Simulation summary

| compound | space group | theory | result | experiment |
|---|---|---|---|---|
| LiYS<sub>2</sub> | #141 | r2SCANh | calculated least direct gap 3.01 eV; density 3.23 g/cm³; energy above competing phases 6 meV/atom | - |
| LiGaI3 | C2/m | r2SCAN+rVV10 | magnetic moment 0.0 μB/atom | - |
| C<sub>2</sub>I | #13 | r2SCAN+rVV10 | density 4.31 g/cm³; cohesive energy 5.59 eV/atom; states at Fermi level 0.183 per eV per atom | - |
| Cr<sub>5</sub>F<sub>13</sub> | #12 | r2SCAN+U | volume 13 Å³/atom | - |
| VMn2H2 | P-3m1 | PBEsol | magnetic moment 0.0 μB/atom | - |
| MnSnP<sub>2</sub> | #122 | r2SCAN | magnetic moment 0.0 μB/atom | - |
| KNiCl3 | Imma | r2SCANh | largest atomic moment 1.63 μB; magnetisation 0.00 T; lead of parallel spins over the best other order -134 meV per magnetic atom | - |
| orthorhombic bismuth chromite | - | r2SCAN+U | largest atomic moment 2.41 μB; magnetisation 0.00 T; lead of parallel spins over the best other order -29.8 meV per magnetic atom | BiCrO3 (C2/c): saturation moment per atom = 0.01 μB (in a saturating field, approximate weak net moment of antiferromagnet, below 120 K); BiCrO3 (monoclinic distorted perovskite, C2/c): ordered moment = 2.55 μB (powder, for Cr, neutron diffraction) |